Calculated properties

HSE06 gives Cr4CoRh [F-43m] (1 + 1 superlattice) a theoretical band gap of 0.00 eV.
r²SCAN gives Cu1 Rh4 [I4/mmm, No. 139] a mass density of 11.78 g/cm^3, a mean nearest-neighbor separation of 2.638 Å, a lattice parameter a of 2.691 Å, a lattice parameter c of 18.49 Å and an avg. distance from Cu to its 12 NNs of 2.643 Å.
PBEsol predicts that B2 Co1 Pd1 [Pmc2$_1$, No. 26] (superlattice period 1 + 1) has a mass density of 8.688 g/cm^3, a mean nearest-neighbor separation of 1.951 Å, a lattice parameter a of 3.019 Å, a lattice constant b of 4.199 Å, a lattice parameter c of 5.638 Å and an avg. distance from Co to its 7 NNs of 2.195 Å.
In the lab, KTa0.5Nb0.5O3 (alloy) shows a band gap of 3.6 eV. HSE06 gives K2 Nb1 O6 Ta1 [R3m, No. 160] (superlattice period 1 + 1) a theoretical band gap of 3.73 eV.
r²SCAN gives Nb2 Pd3 Pt3 [Pmmn, No. 59] (superlattice period 2 + 2) a mass density of 14.64 g/cm^3, a mean nearest-neighbor separation of 2.762 Å, a lattice parameter a of 3.928 Å, a lattice constant b of 8.027 Å, a lattice parameter c of 7.846 Å and an avg. distance from Pd to its 12 NNs of 2.794 Å.
BEEF-vdW gives Co1 S1 Se1 [Pmn2$_1$, No. 31] a formation energy per atom of -0.28 eV/atom.
PET-OMat-S+D3(BJ) (machine-learned potential) predicts that C2 S1 Se1 Y4 [R3m, No. 160] (superlattice period 1 + 1) has a modulus of rigidity (Hill average) of 63.75 GPa, a Hill-averaged Young's modulus of 158.5 GPa, a c$_{11}$ of 189.8 GPa, a c$_{12}$ of 57.99 GPa, a c$_{13}$ of 49.70 GPa and a c$_{33}$ of 234.9 GPa.
MS-PBEl gives WC-type RuC a formation energy per atom of 0.68 eV/atom.
HSE06 predicts that Na2 S2 Sr1 [P$\bar{3}$m1, No. 164] has an electron band mass of 0.29 m_e.
HSE06 predicts that Ag1 As2 Ga3 Se2 [P$\bar{4}$m2, No. 115] has a formation energy per atom of -0.51 eV/atom.
PET-OMAD-S (machine-learned potential) gives C1 Cu1 N1 Se1 [R3m, No. 160] an atomic volume of 19.1 Å3/atom.
LDA gives Ag1 Cu1 Nb10 [Cmmm, No. 65] (superlattice period 1 + 1) (remark: doubtful: it includes the strain energy of another functional's geometry) a formation energy per atom of 0.11 eV/atom.
PBEsol gives Al1 Au1 S2 [P3m1, No. 156] a mean electronic dielectric constant ε$_∞$ of 11.09 and a directionally averaged long-wavelength refractive index of 3.329.
LDA predicts that Cu1 Pt1 Sc3 [P2/m, No. 10] (superlattice period 1 + 1) has a density of states N(E) averaged over approximately E$_F$ ± 0.4 eV of 0.963 states/eV per atom.
r²SCAN gives Sr2LiAgIn4Sn2 [Aem2] (2 + 2 superlattice) a formation energy per atom of -0.46 eV/atom.
AM05 gives Al5 Co3 Ge1 Ru3 [Cmm2, No. 35] (superlattice period 1 + 1) a density of states N(E) averaged over approximately E$_F$ ± 0.4 eV of 0.536 states/eV per atom.
PBEsol predicts that Pt2Ag [P-3m1] has a c$_{33}$ of 320.9 GPa, a c$_{44}$ of 39.77 GPa, a Poisson's ratio (Hill) of 0.365, a polycrystalline longitudinal elastic wave velocity v$_l$ of 4.191 km/s, a polycrystalline shear wave velocity of 1.934 km/s and a Debye temperature (elastic) of 260.7 K.
PBEsol predicts that Bi1 Sb1 Se2 Te2 [Cm, No. 8] (superlattice period 1 + 1) has an atomic volume of 32.1 Å3/atom.
PBEsol predicts that Al2 As1 P1 [P$\bar{6}$m2, No. 187] (superlattice period 1 + 1) has a formation energy per atom of -0.33 eV/atom.
TPSS predicts that Ti3Nb3Si2 [Pmm2] (1 + 1 superlattice) has an atomic volume of 16.0 Å3/atom.
Experimentally, ScTe (P63/mmc) has a volume of 24.71 Å³/atom (293 K, diffraction). r²SCAN+D3(BJ)-ATM predicts that ScTe [P63/mmc] has an atomic volume of 25.0 Å3/atom.
MACE-MPA-0 (machine-learned potential) predicts that Fe2 Mg1 Nb1 [Fm$\bar{3}$m, No. 225] has an incompressibility of 156 GPa.
r²SCAN+rVV10 gives a 2D sheet of Se2 Ta1 (parallel-stacked bilayer, Se on top of Se) a work function φ of 4.81 eV.
PBEsol predicts that Cu1 Mn1 Zn3 Zr1 [R3m, No. 160] has an atomic volume of 14.1 Å3/atom.
AM05 gives Mo2 P1 Si1 [P2$_1$/c, No. 14] (superlattice period 2 + 2) (remark: doubtful: the average over energy may be far from the value at the Fermi level itself, and can even change the other way) a density of states N(E) averaged over approximately E$_F$ ± 0.4 eV of 0.528 states/eV per atom.
HSE06 gives Ge1 Ni2 Si1 Ti1 [I4mm, No. 107] (superlattice period 1 + 1) a density of states N(E) averaged over approximately E$_F$ ± 0.4 eV of 0.491 states/eV per atom.
HSE06 predicts that Co1 Ir2 Si2 [P$\bar{3}$m1, No. 164] has a formation energy per atom of -0.64 eV/atom.
HSE06 gives La1 O8 Ta2 Y1 [P2, No. 3] (superlattice period 1 + 1) a mass density of 7.619 g/cm^3, a mean nearest-neighbor separation of 1.987 Å, a lattice parameter a of 5.208 Å, a lattice constant b of 5.616 Å, a lattice parameter c of 5.384 Å and an angle between the a and c axes of the conventional cell of 96.62 °.
r²SCAN predicts that Si4 Ta1 V1 [P4/nmm, No. 129] (superlattice period 2 + 2) has an atomic volume of 13.6 Å3/atom.
BLYP gives MoSe2F [R-3m] (remark: doubtful: it includes the strain energy of another functional's geometry) a formation energy per atom of -0.58 eV/atom.
r²SCAN predicts that Bi1 Sb1 Sc3 Te1 [P2/c, No. 13] (superlattice period 2 + 2) has an atomic volume of 26.1 Å3/atom.
r²SCAN gives Co2Ni2In2BiSb [Pm] (2 + 2 superlattice) a density of states N(E) averaged over approximately E$_F$ ± 0.4 eV of 0.674 states/eV per atom.